Cs6TlTe4 (#186) was studied in r²SCAN+rVV10, where its volume per atom equals 48.7 A^3/atom.
hcp Tm was studied in r²SCAN+D3, where its volume per atom equals 29.9 A^3/atom. In experiments on it, the volume is 30.27 Å³/atom (diffraction).
Within r²SCAN, LaYCo (#71) is found to have a volume per atom of 27.2 A^3/atom.
monoclinic CuO (#15) was studied in PBE0, where its volume per atom equals 10.8 A^3/atom. Experimentally, it has a volume of 10.13 Å³/atom (diffraction).
KCr4VSe8 (P-1) was studied in r²SCAN, where its volume per atom equals 21.9 A^3/atom.
RbC6O2Br4 (#19) was studied in r²SCAN, where its volume per atom equals 20.8 A^3/atom. Experiment gives it a volume of 19.69 Å³/atom (100 K, diffraction).
Within r²SCAN, Y5AlGe2 (#140) is found to have a volume per atom of 26.1 A^3/atom.
Sr2Ca (#164) was studied in r²SCAN, where its volume per atom equals 52.4 A^3/atom.
Ag2RhV2Se6 (P-1) was studied in r²SCAN, where its volume per atom equals 22.8 A^3/atom.
Within r²SCAN+U, FrMn2F6 (#74) is found to have a volume per atom of 16.7 A^3/atom.
double perovskite La2CoFeO6 (#14) was studied in r²SCAN+U, where its volume per atom equals 11.6 A^3/atom.
Within r²SCAN, NaCl2F8 (C2/c) is found to have a volume per atom of 15.4 A^3/atom.